DFT results

trigonal In3P2As (space group P3m1) / PBE+D3 / volume per atom: 27.1 A^3/atom
NaCoVF6 (space group P321) / PBE+U / volume per atom: 12.4 A^3/atom
Hf3ZrN2 (space group Amm2) / PBE / volume per atom: 15.7 A^3/atom
Al5As4Sb (space group I-4m2), +1% biaxial strain in the (001) plane / GFN1-xTB (tight binding) / volume per atom: 22.5 A^3/atom
orthorhombic ordered Ge0.25Si0.75 (space group Pmn21) / LDA / volume per atom: 20.3 A^3/atom
orthorhombic Ti2ZrPb3O9 (space group Pmm2), +1% biaxial strain in the (100) plane / PET-MAD-S 1.6 (machine-learned potential) / volume per atom: 13.7 A^3/atom
zinc-blende ZnSe (space group F-43m) / rSCAN / volume per atom: 22.7 A^3/atom [measured: volume 22.55 Å³/atom (diffraction)]
monoclinic PbMgGe2N4 (space group Cm), at 10 GPa / PBE / volume per atom: 13.1 A^3/atom